Computed values

Sr7Au3 [P63mc] was studied in r2SCAN meta-GGA, where its mean atomic volume equals 38.5 Å³/atom. In experiments on it, the volume is 38.00 Å³/atom (diffraction). Within r2SCAN meta-GGA, orthorhombic RbBePO₄ [Pna2₁] is found to have a per-atom electron population of the occupied Rb(4p) states of 6.0, a barycentre of the filled part of the Rb 4p band referenced to the valence band edge E_v of -8.57 eV, a per-atom electron population of the occupied P(3p) states of 1.1, a barycentre of the filled part of the P 3p band referenced to the valence band edge E_v of -5.16 eV, a per-atom electron population of the occupied O(2p) states of 5.1 and a barycentre of the filled part of the O 2p band referenced to the valence band edge E_v of -2.69 eV. Within r2SCAN meta-GGA, tulameenite (FePt₂Cu) is found to have a bare intraband plasma frequency ħω_p of 6.68 eV, a lowest of the three principal unscreened plasma energies of 5.77 eV, a plasmonic FOM (−Re ε/Im ε) at 633 nm of 0.26, an α_s (opaque sample) of 33 %, a visible transmittance T_vis at a film thickness of 10 nm of 17 % and a hyperbolic window width of 0.00 eV. hexagonal Ru-Ir compound RuIr [P6̄m2] was studied in r2SCAN meta-GGA, where its g(E_F) equals 0.88 per eV per atom. rhombohedral cesium lithium rhodium fluoride Cs₂LiRh₃F₁₂ [R3̄m] was studied in r2SCAN meta-GGA, where its energy above the ground-state hull equals 0.0 meV per atom, its cohesive energy (E_coh) equals 3.95 eV atom⁻¹ and its density equals 4.83 g/cm3. Within r2SCAN meta-GGA, tetragonal Sr-Pd-Au-Ga compound Sr₂PdAu₄Ga₃ [P4̄m2] is found to have a CIELAB lightness of 84, an a* coordinate in CIELAB color space of 0.00, a CIELAB b* of 3 and a chroma in the CIE L*a*b* colour space of 3. Within r2SCAN meta-GGA, trigonal hafnium niobium aluminum carbide Hf₃NbAl₂C₂ [P3m1] is found to have an EFG tensor eigenvalue V_zz for Nb of -0.10 ×10²¹ V/m², an asymmetry parameter of the electric field gradient at Nb of 0.00, a magnitude of e²qQ/h at the Nb site of 0.767 MHz and a highest NQR transition frequency for Nb of 0.128 MHz. tetragonal AgCuAsS₄ [I4̄] was studied in HSE06 hybrid DFT, where its largest unsigned sphere-projected magnetic moment among copper sites equals 0.44 Bohr magnetons. Within r2SCAN+rVV10 shifted to the HSE06 gap, tetragonal In₃I₂Cl [I4/mmm] is found to have a calculated E_onset − E_g of 0.08 eV, a direct absorption edge (α = 10 μm⁻¹) of 2.64 eV, a direct absorption coefficient at 589 nm of 5.8 per μm and a maximum theoretical PV efficiency for a 0.5-micrometer-thick absorber (direct absorption only) of 28.0 %. hexagonal yttrium iridium phosphide YIrP [P6₃/mmc] was studied in r2SCAN meta-GGA, where its nearest-neighbour bond length d(Ir–P) equals 2.30 angstrom and its nearest-neighbour bond length d(Y–Ir) equals 3.09 angstrom. Within r2SCAN meta-GGA, Sc6Zn2CN [Fm-3m] is found to have a partial DOS of Sc 3d states at E_F per eV and Sc atom of 1.06, a partial DOS of Zn 3d states at E_F per eV and Zn atom of 0.012, a partial DOS of C 2p states at E_F per eV and C atom of 0.030 and a partial DOS of N 2p states at E_F per eV and N atom of 0.016. Ca3MgPt3 [Cmcm] was studied in r2SCAN meta-GGA, where its hyperbolic window width equals 0.00 eV and its mean imaginary dielectric constant ε₂ due to interband transitions at wavelengths of 800 to 2500 nm equals 29.